Calculated properties

V2Ru3Ir3 (No. 187) by DFT (PBEsol) -> C33 612.7 GPa, C44 167.8 GPa, Hill-averaged Poisson ratio 0.272, longitudinal wave speed cL in a polycrystal 6.126 km/s, speed of sound (shear waves, polycrystal) 3.429 km/s, elastic Debye temperature θD 478.2 K
Ca2Ag (I4/mcm) by hybrid DFT (HSE06) -> cell volume per atom 32.1 Å^3/atom
MgHfO3 (C2/m) by DFT (r2SCAN) (remark: doubtful) -> orientationally averaged effective hole mass (harmonic average) 2.211 m_0
Sr2MgBi2 (No. 36) by PET-MAD-S 1.6 (machine-learned potential) (remark: without LO-TO splitting) -> ω_max(Γ) 227 1/cm
Lu2Tl2SSe3 (No. 156) by DFT (r2SCAN) -> enthalpy of formation -1.59 eV atom⁻¹
LiIrGa2 (No. 225) by DFT (PBEsol) -> theoretical energy band gap 0.00 eV [measured: band gap = 0 eV (a metal, no gap)]
Hf2SnSiO8 (No. 35) by revPBE0 -> cell volume per atom 11.2 Å^3/atom
CsKRb2Na4Te4 (No. 107) by r²SCAN+D4 -> enthalpy of formation -1.20 eV atom⁻¹
AuCu2VSe4 (P-42m) by PET-MAD-S 1.6 (machine-learned potential) -> incompressibility 36 GPa
CsKRb2Ag4Te4 (No. 107) by MACE-MPA-0 (machine-learned potential) -> lowest zone-centre optic mode frequency (negative when imaginary) 32.80 1/cm
Ba2LiAuAs2 (P-6m2), +1% biaxial strain in the (10-10) plane by DFT (r2SCAN) -> lowest zone-centre optic mode frequency (negative when imaginary) 60.66 1/cm
CsO (No. 64) by DFT (r2SCAN) -> lattice parameter a 7.554 angstrom, b-axis lattice constant 7.707 angstrom, unit cell dimension c 7.216 angstrom, crystallographic density Dx 4.709 g/cm3, average nearest-neighbor distance ⟨dNN⟩ 2.228 angstrom, minimum first-shell distance around O 1.494 angstrom [measured: CsO (Immm): density = 4.74 g/cm³ (powder, X-ray density)]
Zr2TiPtSi4 (Pm) by DFT (PBEsol) -> average distance from the Pt site to its 10 nearest neighbors 2.728 angstrom
GaB2NAs2 (No. 156) by PBEsol+D4+SOC -> cell volume per atom 12.8 Å^3/atom
Sc2GeSb (R-3m) by hybrid DFT (HSE06) -> incompressibility 75 GPa
YAlIn2N4 (P-42m) by PET-OMat-S (machine-learned potential) -> incompressibility 129 GPa
Y2Ni2GeSi (No. 187) by hybrid DFT (HSE06) -> lowest zone-centre optic mode frequency (negative when imaginary) 79.02 1/cm
half-Heusler TaFeSb (F-43m) by DFT (PBEsol) -> C44 80.98 GPa, Hill-averaged Poisson ratio 0.287, longitudinal wave speed cL in a polycrystal 5.245 km/s, speed of sound (shear waves, polycrystal) 2.866 km/s, elastic Debye temperature θD 370.0 K
R-Nb2O5, +2% axial strain along [010] at fixed cross-section by DFT (PBEsol) -> theoretical energy band gap 2.10 eV [measured: unstrained Nb2O5 (phase not stated): band gap = 3.49 eV (approximate)]
Ag2PbS3 (No. 36), lattice parameters set to Ag2GeS3 values by SevenNet-0 (machine-learned potential) (remark: doubtful: this method may have relaxed the cell to another structure than the given one; without LO-TO splitting) -> ω_max(Γ) 242 1/cm
Ni5Sn (R32) by MACE-MPA-0 (machine-learned potential) -> cell volume per atom 12.3 Å^3/atom
LaRu2P2 (No. 69) by r²SCAN+SOC -> DOS within ~0.4 eV of EF 0.481 states/eV per atom
PbZn3Se2Te2 (No. 8) by DFT-LDA -> enthalpy of formation -0.29 eV atom⁻¹
Sc4ZnCd3Sn4 (No. 44) by rev-vdW-DF2 (remark: doubtful: it includes the strain energy of another functional's geometry) -> energy of mixing ΔE_mix (reference states: ScZnSn and ScCdSn, both in space group P63/mmc) 6.357 meV per atom